First-principles data

At the r²SCAN level, Rb2YScS4 (space group P-3m1) (on the lattice of Cs2YScS4) shows a calculated band gap of 2.4 eV. According to rSCAN, Al2As2Ca (space group No. 166) has a calculated band gap of 0.5 eV. At the HSEsol level, Ca2F2S (space group No. 164) (+4.5% shear strain between [0001] and [1-100]) shows a calculated band gap of 4.6 eV. At the HSEsol level, Al2PtSr (space group No. 160) shows a calculated band gap of 0.0 eV. In experiments on Mo2N (phase not stated), the band gap is 0 eV (a metal, no gap). At the HSEsol level, Mo2N (dimolybdenum nitride) (space group No. 59) shows a calculated band gap of 0.0 eV. At the DD-r2SCANH level, Y2ScAlS6 (space group R3) shows a calculated band gap of 3.3 eV. According to MN15, Ba3SrTa2O9 (space group P-3m1) has a calculated band gap of 6.6 eV. At the HSE12 level, Ag2CdGeTe2Se2 (space group C2) (+1.5% biaxial strain in the (100) plane) shows a calculated band gap of 1.0 eV. In the lab, unstrained YVO4 (I41/amd) shows a band gap of 3.8 eV. According to HSE06, YVO4 (yttrium orthovanadate) (space group No. 141) (+1% uniaxial strain along [001]) has a calculated band gap of 4.4 eV. According to SCAN, HfSnS2Te2 (space group P3m1) (+3% uniaxial strain along [11-20], other dimensions held) has a calculated band gap of 0.0 eV. According to TM, AgCuIn2Te4 (space group No. 121) (remark: doubtful: the gap is so narrow that the bands may be crossed or inverted) has a calculated band gap of 0.1 eV. According to r²SCAN, I6Na2Pt (space group No. 148) (-3% uniaxial strain along [11-20]) has a calculated band gap of 1.2 eV. At the evGW0@r2SCAN level, BGaP4Sb2 (space group No. 6) shows a calculated band gap of 1.6 eV. At the HSE06 level, CdGa3Li2Sc6 (space group No. 71) shows a calculated band gap of 0.0 eV. At the PBEsol+DMFT level, GaIr2Ti (space group No. 139) shows a calculated band gap of 0.0 eV. When BeTe (zincblende, F-43m) is measured, the band gap is 2.7 eV. According to rSCAN, wurtzite beryllium telluride (space group No. 186) has a calculated band gap of 2.5 eV. According to HSE12s, AsSe2Y3 (space group No. 12) has a calculated band gap of 0.0 eV. At the DSH level, Cd3MgS2Se2 (space group No. 160) (-2% biaxial strain in the (0001) plane) shows a calculated band gap of 1.1 eV. At the r²SCAN level, Al3CuIrMo (space group No. 10) shows a calculated band gap of 0.0 eV. According to HSE06, Al3Ru (space group No. 63) has a calculated band gap of 0.0 eV. At the r2SCAN+D3(BJ) level, Cd3BeSeTe3 (space group R3m) shows a calculated band gap of 1.0 eV. According to B3LYP, CTe2 (carbon ditelluride) (space group No. 205) (at 3 GPa) has a calculated band gap of 1.6 eV. At the LDA level, AgScTe2 (space group No. 113) shows a calculated band gap of 0.3 eV. At the N12 level, Nb2Pd (space group No. 12) shows a calculated band gap of 0.0 eV.